We ran rVV10 on Mo3S2Se4 [P-3m1] and found that its average volume per atom is 20.2 Å³ per atom.

We ran r2SCAN meta-GGA on Ba2Br2HgO2 [C2/m] and found that its formation energy per atom is -2.25 eV per atom.

We ran r2SCAN meta-GGA on Cd2HgSeTe2 [P3m1] (remark: doubtful: the gap is so narrow that the bands may be inverted) and found that its effective mass of electrons is 0.04 m₀.

When trinickel nitride [P-6m2] is calculated with PET-OMat-S (machine-learned potential), the formation energy per atom is 0.21 eV per atom. Measurements on Ni3N (P6322) find a formation enthalpy of 0.85 kJ/mol (298 K).

We ran DFT (PBEsol) on CuKS [Cmcm] (remark: without LO-TO splitting) and found that its highest Γ-point phonon frequency is 427 1/cm.

When Bi2O7Si2 [C2/m] (pressurized to 6 GPa) is calculated with DFT (PBEsol), the average volume per atom is 12.9 Å³ per atom.

We ran r2SCAN-L on NTaTi [P4/nmm] and found that its formation energy per atom is -0.86 eV per atom.

We ran r2SCAN meta-GGA on AgTlTe [Cmcm] and found that its effective mass of electrons is 0.13 m₀.

We ran PBEsol+SOC on MnO6Sn2Zn [R3] and found that its average DOS within approximately ±0.2 eV of the Fermi level is 0.193 states/eV per atom, its maximum spin magnetic moment on a single atom is 4.444 μ_B and its max. abs. orbital moment on a single atom is 0.001 μ_B.

When AlB3P2Sb2 [P3m1] is calculated with r2SCAN+SOC, the average volume per atom is 17.1 Å³ per atom.

We ran rVV10 on Al3BiGaN3 [P3m1] and found that its average DOS within approximately ±0.2 eV of the Fermi level is 0.169 states/eV per atom, its c11 is 234.2 GPa, its c12 is 82.42 GPa, its c13 is 16.84 GPa, its c33 is 88.15 GPa and its c44 is -10.80 GPa.

We ran HISS on ordered In0.75Al0.25P [R3m] and found that its calculated smallest direct gap is 2.351 eV. Experimentally, In0.75Al0.25P (alloy, P63mc) has a band gap of 2.05 eV (nanostructure, 300 K, cathodoluminescence).

We ran DFT-LDA on 4H-zinc(II) sulfide [P63mc] (+2% [11-20] uniaxial strain, lateral dimensions fixed) and found that its calculated smallest direct gap is 1.816 eV. Experiment gives unstrained ZnS (4H, P63mc) a band gap of 3.85 eV.

When YAg2Al [P63/mmc] is calculated with HSEsol+SOC, the average DOS within approximately ±0.2 eV of the Fermi level is 0.459 states/eV per atom.

When Cd2GaKSe4 [I-4] is calculated with r2SCAN meta-GGA (remark: doubtful), the relative permittivity ε_r (electronic contribution, averaged over directions) is 5.835 and the zero-frequency electronic refractive index (directional average) is 2.416.

When elemental nitrogen [C2/c] (-1% uniaxial strain parallel to [001]) is calculated with rev-vdW-DF2, the cell length a is 6.248 Å, the c-axis lattice parameter is 6.916 Å, the ρ_calc is 1.103 g/cm^3, the average nearest-neighbor distance is 1.108 Å, the minimum first-shell distance around N is 1.108 Å and the longest N–X distance (X = first-shell neighbor) is 1.108 Å. When unstrained N2 (solid, Pa-3) is measured, the density is 1.026 g/cm³ (solid, low temperature).